With HISS, we obtain for WPbBaO6 (No. 149) (at a pressure of 6 GPa) a calculated direct gap Eg,dir of 3.399 eV.
Calculations on K2SBr6 (No. 225) with HSE06 yield a calculated direct gap Eg,dir of 2.526 eV.
Calculations on Al2BAs3 (P3m1) (+3% biaxial strain in the (0001) plane) with B3PW91 yield a calculated direct gap Eg,dir of 1.348 eV.
With DD-RSH-CAM, we obtain for CdBa2TeO6 (No. 148) a calculated direct gap Eg,dir of 4.273 eV. Experiment gives CdBa2TeO6 (I4/m) a band gap of 3.3 eV (powder, diffuse reflectance).
Calculations on ZrMg2O4 (No. 55) (using the Mg2TiO4 cell parameters) with PBEsol yield a calculated direct gap Eg,dir of 3.670 eV.
With WC, we obtain for Ba4Se3Te (I4/mmm) a calculated direct gap Eg,dir of 1.628 eV.
With DSH, we obtain for C5H3ClN2O2 (No. 1) (at a pressure of 4 GPa) a calculated direct gap Eg,dir of 4.772 eV.
With rSCAN, we obtain for MgSe (No. 216) (using the MgPo cell parameters) a calculated direct gap Eg,dir of 1.862 eV. In the lab, unstrained MgSe (zinc blende, F-43m) shows a band gap of 4.05 eV (300 K).
With PBEsol, we obtain for zinc-blende SiGe (at a pressure of 1.5 GPa) a calculated direct gap Eg,dir of 1.816 eV.
With HSE06, we obtain for B2PAs (No. 115) (at a pressure of 8 GPa) a calculated direct gap Eg,dir of 1.971 eV.
Calculations on CdGa2S4 (I-4) (on the lattice of CoGa2S4) with HISS yield a calculated direct gap Eg,dir of 4.093 eV. When unstrained CdGa2S4 (thiogallate, I-4) is measured, the smallest direct gap is 3.25 eV (300 K, forbidden transition, optical).
With r²SCAN, we obtain for ZnCd2MgO4 (No. 160) a calculated direct gap Eg,dir of 0.558 eV.
Calculations on beta-Si3N4 (No. 176) ((0001) in-plane biaxial strain of +1.5%) with TPSSh yield a calculated direct gap Eg,dir of 5.630 eV. Measurements on unstrained Si3N4 (Fd-3m) find a band gap of 5.05 eV.
With HSE06, we obtain for Ga2ZnGeN4 (No. 6) (using the ZnAl2GeN4 cell parameters) a calculated direct gap Eg,dir of 2.560 eV. Measurements on unstrained Ga2ZnGeN4 (alloy, P63mc) find a band gap of 3.02 eV.
Calculations on CsTl2TaO4 (Cm) with TPSSh yield a calculated direct gap Eg,dir of 4.129 eV.
Calculations on SnPb5Se6 (No. 164) with DD-r2SCANH yield a calculated direct gap Eg,dir of 0.621 eV.
With HSE06+D3, we obtain for AlHgSBr (No. 156) a calculated direct gap Eg,dir of 2.620 eV.
Calculations on PdBaO3 (No. 182) (using the CaPdO3 cell parameters) with HSE06 yield a calculated direct gap Eg,dir of 3.619 eV.
With DD-r2SCANH, we obtain for ScBaGeF (No. 129) (+2% (110) biaxial strain, out-of-plane dimension fixed) a calculated direct gap Eg,dir of 1.666 eV.
Calculations on ZnMg3O4 (No. 156) ((0001) in-plane biaxial strain of -0.75%) with LAK yield a calculated direct gap Eg,dir of 2.882 eV.
Calculations on TaLa2NaS4O2 (No. 1) with HSE06 yield a calculated direct gap Eg,dir of 2.473 eV.
With HSE06, we obtain for CdCN2 (I-42d) (+1.5% biaxial strain in the (100) plane, other dimensions held) a calculated direct gap Eg,dir of 4.009 eV, an E_strain of 3.900 meV per atom and an average in-plane stress (tensile positive) of 2.378 GPa.
With HSE06, we obtain for Cu2CdSnS2Se2 (Fmm2) a calculated direct gap Eg,dir of 0.928 eV.
Calculations on RhAuO2 (No. 194) with r2SCAN+rVV10 yield a calculated direct gap Eg,dir of 1.416 eV.
Calculations on Hf4S5Te3 (No. 6) ([100] axis strained uniaxially by +0.8%) with HISS+SOC (remark: doubtful) yield a calculated direct gap Eg,dir of 0.577 eV.
With HSE06, we obtain for Nb2BaO6 (No. 12) (using the SrNb2O6 cell parameters) a calculated direct gap Eg,dir of 5.056 eV. Experiment gives unstrained Nb2BaO6 (C2221) a band gap of 3.84 eV (powder, diffuse reflectance).
With HISS+SOC, we obtain for Bi2Ca3 (No. 148) (remark: doubtful: the gap is so narrow that the bands may be crossed or inverted) a calculated direct gap Eg,dir of 0.113 eV.
With HSE06, we obtain for WZnBa2O6 (No. 225) a calculated direct gap Eg,dir of 4.637 eV.
Calculations on beta-NaFeO2-type MgSiN2 (+2.25% (100) biaxial strain, out-of-plane dimension fixed) with HSE06 yield a calculated direct gap Eg,dir of 5.532 eV. Measurements on MgSiN2 (Pna21) find a smallest direct gap of 6.35 eV (film, optical transmittance).
Calculations on ceria (CeO2) ([110] axis strained uniaxially by +2.4%) with HSE06 yield a calculated direct gap Eg,dir of 3.603 eV. As measured, unstrained CeO2 (cubic fluorite, Fm-3m) has a smallest direct gap of 3.27 eV (powder, UV-vis absorption).
Calculations on FeAsTe (P21/c) (-1% uniaxial strain along [010]) with WC yield a calculated direct gap Eg,dir of 0.830 eV.
With vdW-DF3-opt2, we obtain for TlAg2NaCl6 (No. 146) a calculated direct gap Eg,dir of 0.591 eV.